First-principles data

We ran DFT (PBEsol) on BaO5Y2Zn (space group Pnma, orthorhombic) and found that its electronic permittivity is 4.62.
When rock-salt RbH (space group Fm-3m) is calculated with PBE0, the volume is 27.2 Å³/atom. In the lab, it shows a volume of 27.50 Å³/atom (diffraction).
When Ge3V5 (space group I4/mcm, tetragonal) is calculated with HSEsol, the lattice constant a is 9.572 Å and the lattice constant c is 4.782 Å. In the lab, it shows a = 9.55, c = 4.83 Å (W5Si3 type).
We ran BLYP on CeClO4W (space group Pc, monoclinic) and found that its spin moment of Ce is 0.93 μB.
We ran OFR2 on chalcostibite CuS2Sb (space group Pnma, orthorhombic) and found that its calculated band gap is 0.80 eV. When it is measured, the band gap is 1.5 eV (approximate).
We ran HSE06 hybrid DFT on RbSb (space group P2_12_12_1, orthorhombic) and found that its calculated least direct gap is 1.10 eV. As measured, RbSb (P212121) has a band gap of 0.88 eV.
We ran vdW-DF2 on zero-dimensional perovskite Br6Cs4Pb (space group R-3c, rhombohedral) and found that its calculated least direct gap is 3.71 eV. In experiments on it, the optical gap is 3.6 eV (powder, 295 K, diffuse reflectance).
We ran revPBE on diopside (CaMgO6Si2) and found that its isotropic shear modulus is 58.5 GPa, its isotropic Young's modulus is 144 GPa, its isotropic Poisson's ratio is 0.228, its elastic constant C11 is 164 GPa, its elastic constant C12 is 52.5 GPa and its elastic constant C13 is 44.1 GPa. When it is measured, the shear modulus is 67 GPa (clinopyroxene, 298 K), the Young's modulus is 170 GPa (diopside, sintered bioceramic) and the Poisson's ratio is 0.25 (diopside, isotropic Voigt-Reuss-Hill average from single-crystal elastic constants).
We ran DFT (PBE) on spinel Cr2FeO4 and found that its isotropic shear modulus is 60.1 GPa, its isotropic Young's modulus is 162 GPa, its isotropic Poisson's ratio is 0.348, its elastic constant C11 is 238 GPa, its elastic constant C12 is 148 GPa and its elastic constant C13 is 148 GPa. Measurements on Cr2FeO4 (Fd-3m) find a shear modulus of 104.9 GPa (chromite, spinel, single crystal, 298 K), a C11 of 322.5 GPa (chromite, single crystal, 298 K) and a C12 of 143.7 GPa (chromite, single crystal, 298 K).
When Cu2O2Sr (space group I4_1/amd, tetragonal) is calculated with B3LYP, the calculated least direct gap is 3.74 eV. Measurements on it find an optical gap of 3.34 eV (at an unstated temperature, by spectroscopic ellipsometry, on a polycrystal).
When C6Cr23 (space group Fm-3m, cubic) is calculated with revPBE, the net magnetic moment is 0.00 μB/atom.
When baghdadite (Ca3O9Si2Zr) is calculated with PBE0, the calculated band gap is 7.13 eV.
We ran RPBE on BBe2HO4 (space group Pbca, orthorhombic) and found that its formation energy is -2.22 eV/atom.
We ran r2SCAN0 on β-GaLiO2 (with r2SCAN cell and atomic positions) and found that its calculated least direct gap is 6.19 eV. In the lab, GaLiO2 (Pna21) shows an optical gap of 5.6 eV (at an unstated temperature, on a sample made by ion exchange).
We ran r2SCAN+D3 on AlF6LiSr (space group P-31c, trigonal) and found that its elastic constant C33 is 106 GPa, its elastic constant C44 is 47.5 GPa and its elastic constant C66 is 33.2 GPa.
We ran rev-vdW-DF2 on Lu5Sn3 (space group P6_3/mcm, hexagonal) and found that its formation energy is -0.67 eV/atom.